First-principles data

1. LiGaS2 in Pmn2_1: PBEsol (remark: without LO-TO splitting) top zone-centre optical mode 442 1/cm
2. MnB, (001)-cut slab, ~8 Å thick, outermost Mn replaced by Cr: revPBE net magnetic moment μ 0.65 Bohr magnetons per atom
3. HfTi2Si3O12 in P1: PBEsol V/N 16.3 Å^3/atom
4. (110)-oriented chalcopyrite MgSiN2 surface, d_slab = 4.9 Å: HSE06@PBE theoretical smallest valence-to-conduction band gap at the same k-point 3.497 eV; vs lab value: MgSiN2 (Pna21): smallest direct gap 6.35 eV (film, optical transmittance)
5. SnGeO2 in P4/nmm, neutral O interstitial, 32-atom cell: rev-vdW-DF2 displacement d_max of the most displaced host atom 0.312 Å
6. Ge9Si5 in Cm, neutral point defect Ge_Si (site 2 of 5), cell size N_atoms = 42: PBEsol mean outward displacement of first-shell atoms from the defect site 0.039 Å, displacement d_max of the most displaced host atom 0.041 Å
7. CsRb3Ba4I12 in Pm: vdW-DF-C09 hole conductivity effective mass (directional harmonic mean) 0.975 mₑ
8. Mn3Si in Fm-3m, point defect Ge_Si, 25% Ge doping: revTPSS electronic density of states near the Fermi level (within about 0.4 eV) 0.771 states/eV per atom, DOS spin polarization near EF -11.53 %, total spin moment ms of the cell 11.81 μ_B, largest single-site spin moment (m_max) 1.697 μ_B